Formula & Symmetry & Case & Theory & Remark & Theoretical band gap E$_{g}$ [eV] & experiment \\
\hline
LaCsSi$_{2}$O$_{6}$ & P4/mmm, no. 123 & - & HSEsol & - & 2.97 & - \\
Sr2CaGa2As4 & C2/m & -3.6% biaxial strain in the (001) plane, other dimensions held & HSE06 & - & 0.48 & - \\
PdTa & P4/mmm, no. 123 & - & r²SCAN & - & 0.00 & - \\
BiIn$_{4}$ & Cmce, no. 64 & - & TM & - & 0.00 & - \\
Pd$_{9}$FeTi$_{2}$ & P4/mmm, no. 123 & +3% shear deformation between [001] and [100] & HSE06 & doubtful: the cell isn't fully relaxed & 0.00 & - \\
AlGaAs$_{2}$ & Pmc2$_{1}$, no. 26 & - & GW (G0W0 from r2SCAN) & - & 1.84 & - \\
W$_{3}$VS$_{2}$Se$_{6}$ & P-6m2, no. 187 & - & PBEsol+DMFT & - & 0.00 & - \\
MnWSe$_{4}$ & C2/m, no. 12 & - & PBEsol+DMFT & - & 0.00 & - \\
Re3PtS4Te4 & R3m & - & HSE06 & - & 0.00 & - \\
Al$_{2}$MgP$_{2}$ & P6$_{3}$/mmc, no. 194 & - & HSE06 & - & 0.28 & - \\
TiNb4Mo & F-43m & on the lattice of TiV4Mo & GGA-PBEsol & - & 0.00 & - \\
ZrSeS & P-4m2, no. 115 & uniaxial [100] strain of +1%, laterally clamped & N12 & - & 0.00 & unstrained ZrSeS (alloy, P-3m1): band gap 1.32 eV (optical absorption) \\